Formula; Space group; System; Functional; Result; experiment
orthorhombic tungsten diphosphide; -; Co(W), substituted fraction x = 1/12; r2SCAN meta-GGA; ΔE_sub 1.56 eV; -
lead iodide; No. 156; -; r2SCAN+rVV10; volume 42.4 Å3/atom; PbI2 (R-3m): volume 41.84 Å³/atom (diffraction)